Calculated properties

[SCAN] ordered Sc₀.₅Al₀.₅N (R3̄m), (112̄0)-oriented surface, thickness t = 7.6 Å: calculated lowest direct band-gap energy E_dir = 0.794 eV
[DFT (PBE)] AuCuIn8 (C222), (010) surface, 6.0 Å film: work function = 4.06 eV
[DFT (LDA)] HfO₂ (P3̄m1), F_O defect, substitution level 1/18 (remark: doubtful: it includes the strain energy of another functional's geometry): substitution energy = 1.44 eV
[DFT (PBEsol)] ordered Cs₂SiAs₀.₅P₁.₅ (Cm): directionally averaged hole effective mass (harmonic mean) = 0.699 m0, mixing energy relative to Cs₂SiP₂ and Cs₂SiAs₂ in the Ibam structure = 1.149 meV/atom
[vdW-DF-cx] ordered Mg₂Si₀.₂₅Ge₀.₇₅ (Pm3̄m), Ca_Mg defect, substitution level 1/16: calculated maximum bandgap in the neighbourhood of the Fermi energy = 0.429 eV, calculated energy separation between the highest filled and lowest empty states = 0.429 eV
[RPBE] TiNiSi₂ (Pmn2₁), (100)-oriented surface, thickness t = 9.5 Å: density of states within about 0.2 eV of the Fermi energy = 0.477 states/eV per atom
[revPBE] RhNiAl₂ (P4/mmm), (110)-oriented surface, thickness t = 4.2 Å: density of states within about 0.2 eV of the Fermi energy = 0.577 states/eV per atom
[SevenNet-0 (machine-learned potential)] ordered Si₃Ge₀.₅Sn₁.₅C (Cm) (remark: doubtful: it relaxed to a cell whose proportions differ from the given one's by over 8%): B0 = 69 GPa
[SCAN] zinc-blende BP (F4̄3m), (110)-oriented surface, thickness t = 9.6 Å (remark: doubtful: it includes the strain energy of another functional's geometry): surface energy = 2.14 J m-2
[HSE06@PBE] ordered Ge₀.₅Si₀.₅O₂ (P2₁/c), (001)-oriented surface, thickness t = 4.7 Å: electron affinity χ = 3.33 eV
[MACE-MPA-0+D3(BJ) (machine-learned potential)] ordered W₀.₅Mo₀.₅Se₁.₅Te₀.₅ (P2/m): B0 = 58 GPa
[DFT (PBEsol)] Mo2AsP (Pmn21), (100) surface, 9.8 Å film: work function = 4.43 eV
[DFT (PBEsol)] ordered AlP₀.₇₅As₀.₂₅ (R3m), Te_P defect (site 4 of 6), 5.56% Te-doped: lattice parameter a = 3.914 Å, lattice parameter c = 77.10 Å, doped-site bond distance d_avg, averaged over the 4 nearest neighbours = 2.682 Å, lattice volume change on a per-atom basis = 1.187 %
[vdW-DF-cx] fcc Al, (110)-oriented surface, thickness t = 14.2 Å: density of states within about 0.2 eV of the Fermi energy = 0.430 states/eV per atom
[SevenNet-l3i5 (machine-learned potential)] Se (Pm3̄m): volume per atom = 22.6 Å3/atom; vs measured: Se (P21/c): volume 28.47 Å³/atom (173 K, diffraction)
[PBE+D3] Li₂GeO₃ (Cmc2₁), (100)-oriented surface, thickness t = 9.6 Å: electron affinity χ = 2.55 eV
[HSE06@PBE] BiSb₃Se₃Te₃ (Cm), free-standing 2D crystal, 1L nanosheet: calculated lowest direct band-gap energy E_dir = 1.315 eV
[DFT (r2SCAN)] CsKPdBr₄ (Pmmm): volume per atom = 38.5 Å3/atom
[DFT (r2SCAN)] BaN₂ (C2/c), (010)-oriented surface, thickness t = 4.4 Å: work function = 1.53 eV
[DFT (LDA)] TiSnSe4 (P2/m), sheet, 2 layers: cleavage energy = 0.26 J m-2
[DFT (LDA)] Al5GaSe6, sheet: calculated Eg = 1.97 eV
[PBE+D3(BJ)] ordered Ta₀.₅Nb₀.₅Te₂ (P6̄m2), V_Te[0] defect (next to 3 Ta), 24-site supercell (remark: doubtful): density of states within about 0.4 eV of the Fermi energy = 0.744 states/eV per atom
[rSCAN] TaVRu₂ (P4/mmm), (110)-oriented surface, thickness t = 8.3 Å: work function = 4.84 eV
[DFT (PBE)] ordered AlP₀.₅Sb₀.₅ (Cm), (010)-oriented surface, thickness t = 4.1 Å: electron affinity χ = 3.71 eV